Calculated properties

## niobium tungsten hafnium oxide (NbWHf2O8) (Pm, no. 6)
PBEsol results
heat of formation: -2.84 eV/atom

## Ga$_{4}$Sb$_{3}$Bi (Cc, No. 9)
PET-OMat-S+D3(BJ) (machine-learned potential) results
heat of formation: -0.03 eV/atom

## RuNiGeSi (Pm)
PBE results
heat of formation: -0.42 eV/atom

## Nb-Ru compound NbRu (Cmmm, No. 65)
PBEsol results
heat of formation: -0.06 eV/atom

## YGaPSb (Pmm2, No. 25)
PBEsol results
heat of formation: -0.37 eV/atom

## magnesium cadmium zinc selenide (Mg$_{3}$CdZn$_{2}$Se$_{6}$) (P3m1, No. 156)
PET-OMat-S (machine-learned potential) results
heat of formation: -0.95 eV/atom

## PdNiSi2 (P21/m)
PBE results
heat of formation: -0.50 eV/atom

## potassium tantalum vanadium oxide (K$_{2}$TaVO$_{6}$) (P4mm, No. 99)
PBE results
heat of formation: -2.44 eV/atom

## Si$_{3}$GeO$_{8}$ (Pmm2, No. 25)
r²SCAN results
remark: doubtful: it includes the strain energy of another functional's geometry
heat of formation: -2.58 eV/atom

## ZrSiC$_{2}$ (P3m1, No. 156)
PBEsol results
heat of formation: -0.04 eV/atom

## ThCr2Si2-type BaPd2As2 (I4/mmm)
revPBE results
heat of formation: -0.78 eV/atom

## InB$_{7}$N$_{8}$ (Imm2, No. 44)
PET-OMAD-S (machine-learned potential) results
remark: doubtful: it includes the strain energy of another functional's geometry
heat of formation: -0.56 eV/atom

## BaGe2O5 (P-1)
SevenNet-0 (machine-learned potential) results
heat of formation: -2.01 eV/atom

## trimolybdenum heptaantimonide (Im-3m, No. 229)
LDA results
heat of formation: -0.07 eV/atom

## Fe7Rh4Ni3 (Pm)
PBEsol results
heat of formation: 0.00 eV/atom

## Fe-Co compound FeCo$_{9}$ (Amm2, No. 38)
PET-OMat-S (machine-learned potential) results
heat of formation: 0.01 eV/atom

## lutetium manganese oxide (Lu$_{3}$Mn$_{2}$O$_{7}$) (I4/mmm, No. 139)
PBE+U results
heat of formation: -2.86 eV/atom

## WPO$_{5}$ (Pnma, No. 62)
PBE results
remark: doubtful: it includes the strain energy of another functional's geometry
heat of formation: -2.11 eV/atom

## Hf$_{3}$Ti$_{3}$CN$_{5}$ (P2/m, No. 10)
PET-MAD-S 1.6 (machine-learned potential) results
heat of formation: -1.82 eV/atom

## zinc tin nitride (F-43m, No. 216)
PBEsol results
heat of formation: -0.13 eV/atom

## corundum-type dititanium trioxide (R-3c, No. 167)
PBE results
remark: doubtful: it includes the strain energy of another functional's geometry
heat of formation: -2.86 eV/atom
lab value: formation enthalpy -1520.9 kJ/mol (β, 298 K)

## lanthanum yttrium scandium oxide (LaYSc$_{2}$O$_{6}$) (P-3m1, No. 164)
MACE-MPA-0 (machine-learned potential) results
heat of formation: -3.65 eV/atom

## tin mercury zinc sulfide (SnHg$_{2}$Zn$_{2}$S$_{5}$) (Imm2, No. 44)
revTPSS results
heat of formation: -0.34 eV/atom

## Co-Pd compound CoPd (P-6m2, No. 187)
SevenNet-0 (machine-learned potential) results
heat of formation: 0.09 eV/atom

## Sr2ZrHfO6 (Pmm2)
PBE results
remark: doubtful: it includes the strain energy of another functional's geometry
heat of formation: -3.33 eV/atom

## Cu7GeSi (P3m1)
r2SCAN+rVV10 results
remark: doubtful: it includes the strain energy of another functional's geometry
heat of formation: 0.02 eV/atom

## palladium tantalum silicide (Pd$_{8}$Ta$_{3}$Si) (P-6m2, No. 187)
SevenNet-0 (machine-learned potential) results
heat of formation: -0.38 eV/atom

## beta-trisilicon tetranitride
r²SCAN results
remark: doubtful: it includes the strain energy of another functional's geometry
heat of formation: -1.28 eV/atom
lab value: formation enthalpy -828 kJ/mol (powder, 298.15 K, fluorine combustion calorimetry)

## Pt3Al4 (C2/m)
PBEsol results
heat of formation: -0.74 eV/atom

## barium aluminum hafnium oxide (BaAl$_{2}$HfO$_{6}$) (P4/mmm, No. 123)
r²SCAN results
remark: doubtful: it includes the strain energy of another functional's geometry
heat of formation: -3.17 eV/atom

## Ge$_{3}$S$_{2}$Se$_{2}$Te$_{2}$ (C2/m, No. 12)
PET-MAD-S 1.6 (machine-learned potential) results
remark: doubtful: it includes the strain energy of another functional's geometry
heat of formation: -0.06 eV/atom

## magnesium dititanate (Pmmn, No. 59)
SevenNet-l3i5 (machine-learned potential) results
heat of formation: -2.86 eV/atom
lab value: MgTi2O5 (Cmcm): formation enthalpy -2509 kJ/mol (298 K, NIST-JANAF thermochemical tables)